DFT results

With MACE-MPA-0 (machine-learned potential), we obtain for Ni4LiSb (C2/m) (remark: without LO-TO splitting) a top optical phonon of 479 cm⁻¹.

Calculations on Zr$_{2}$ZnGa$_{3}$ (R-3m) with PET-MAD-S 1.6 (machine-learned potential) (remark: without LO-TO splitting) yield a top optical phonon of 293 cm⁻¹.

With GGA-PBEsol, we obtain for Ba2IrPdO6 (Fm-3m) (on the lattice of Ba2IrNiO6) (remark: doubtful; without LO-TO splitting) a top optical phonon of 653 cm⁻¹.

With r2SCAN+rVV10, we obtain for SrPb$_{2}$O$_{2}$Br$_{2}$ (C2/m) (in the unit cell of SrPb$_{2}$O$_{2}$Cl$_{2}$) (remark: without LO-TO splitting) a top optical phonon of 426 cm⁻¹.

Calculations on NaCrTiS$_{4}$ (Cm) (10 GPa) with r²SCAN (remark: without LO-TO splitting) yield a top optical phonon of 436 cm⁻¹.

With PET-OMAD-S (machine-learned potential), we obtain for ZnBAlS4 (I-4) (remark: without LO-TO splitting) a top optical phonon of 658 cm⁻¹.

Calculations on AgTlS (P-6m2) with N12 (remark: without LO-TO splitting) yield a top optical phonon of 206 cm⁻¹.

Calculations on Mn$_{2}$AlGe (I4mm) (in the unit cell of Mn$_{2}$GaGe) with r²SCAN (remark: doubtful: the cells may be in different spin or electronic states, so their differences needn't come from the stated change; without LO-TO splitting) yield a top optical phonon of 364 cm⁻¹.

With DFT-LDA, we obtain for LaCoH$_{6}$ (R-3m) (-1.5% biaxial strain in (0001), no Poisson relaxation) (remark: without LO-TO splitting) a top optical phonon of 1963 cm⁻¹.

Calculations on ordered Hf$_{0.5}$Zr$_{1.5}$Ag (P4mm) with r²SCAN (remark: without LO-TO splitting) yield a top optical phonon of 205 cm⁻¹.

With HSE, we obtain for Ba$_{4}$La$_{2}$AlInO$_{2}$ (I4/mmm) (remark: without LO-TO splitting) a top optical phonon of 310 cm⁻¹.

With HSE, we obtain for HfZnCuAl (F-43m) (remark: without LO-TO splitting) a top optical phonon of 242 cm⁻¹.

With GGA-PBEsol, we obtain for 27R-SiC (R3m) (+1.5% uniaxial strain along [1-100]) (remark: without LO-TO splitting) a top optical phonon of 934 cm⁻¹. Measurements on unstrained SiC (3C (zinc blende), F-43m) find a highest zone-centre phonon of 797.5 cm⁻¹ (292 K, FTIR reflectance).

Calculations on CdZn$_{3}$S$_{3}$Se (R3m) (+1.5% shear deformation between [0001] and [11-20]) with GGA-PBEsol (remark: without LO-TO splitting) yield a top optical phonon of 335 cm⁻¹.

With MACE-MPA-0 (machine-learned potential), we obtain for CeCuOSe (P4/nmm) (remark: without LO-TO splitting) a top optical phonon of 364 cm⁻¹.

With LDA+U, we obtain for Mg$_{3}$Nd (Fm-3m) (remark: without LO-TO splitting) a top optical phonon of 214 cm⁻¹.

With r²SCAN, we obtain for HfMoV$_{4}$ (F-43m) (remark: without LO-TO splitting) a top optical phonon of 343 cm⁻¹.

With GGA-PBEsol, we obtain for NaLi$_{3}$Sr$_{2}$S$_{4}$ (Cm) (remark: without LO-TO splitting) a top optical phonon of 382 cm⁻¹.

Calculations on Nb3SeO8 (C2/m) with rVV10 (remark: without LO-TO splitting) yield a top optical phonon of 637 cm⁻¹.

With BLYP, we obtain for BaSrF2 (R-3m) (remark: without LO-TO splitting) a top optical phonon of 272 cm⁻¹.

With SevenNet-l3i5+D3(BJ) (machine-learned potential), we obtain for LiSb$_{3}$O$_{4}$I$_{2}$ (Amm2) (remark: without LO-TO splitting) a top optical phonon of 499 cm⁻¹.

With PET-OMat-S+D3(BJ) (machine-learned potential), we obtain for GeSi$_{4}$C$_{4}$Sn (I-4) (remark: without LO-TO splitting) a top optical phonon of 761 cm⁻¹.

Calculations on Ag3Cl2At (Imm2) with r²SCAN (remark: without LO-TO splitting) yield a top optical phonon of 191 cm⁻¹.

Calculations on NaBiHf2O6 (Imm2) (+2% uniaxial strain along [001], other dimensions held) with GGA-PBEsol (remark: without LO-TO splitting) yield a top optical phonon of 772 cm⁻¹.

Calculations on Sc4Ga3N7 (R-3m) with PET-OMat-S (machine-learned potential) (remark: without LO-TO splitting) yield a top optical phonon of 651 cm⁻¹.

With HSE, we obtain for HfNbRuZn (I4/mmm) (remark: without LO-TO splitting) a top optical phonon of 221 cm⁻¹.

With HSE, we obtain for MgCd2Zn2S5 (Imm2) (-1% biaxial strain in the (001) plane) (remark: without LO-TO splitting) a top optical phonon of 395 cm⁻¹.

Calculations on Ba5V4O15 (P-3m1) (on the lattice of Ba5Nb4O15) with PET-MAD-S 1.6+D3(BJ) (machine-learned potential) (remark: without LO-TO splitting) yield a top optical phonon of 868 cm⁻¹.

With rVV10, we obtain for ordered In$_{0.75}$Ga$_{0.25}$Se (R3m) (+0.8% strain applied along the [11-20] axis) (remark: without LO-TO splitting) a top optical phonon of 240 cm⁻¹.

With SevenNet-0 (machine-learned potential), we obtain for MoIrCuAl$_{3}$ (P2/m) (remark: without LO-TO splitting) a top optical phonon of 381 cm⁻¹.

Calculations on Cu3AlS4 (I-42m) (+1.5% uniaxial strain along [001]) with PET-MAD-S 1.6 (machine-learned potential) (remark: without LO-TO splitting) yield a top optical phonon of 427 cm⁻¹.

Calculations on ordered BaS$_{0.25}$Se$_{0.75}$ (P4/mmm) (in the unit cell of Sr$_{4}$SSe$_{3}$) with PET-OMat-S (machine-learned potential) (remark: without LO-TO splitting) yield a top optical phonon of 232 cm⁻¹.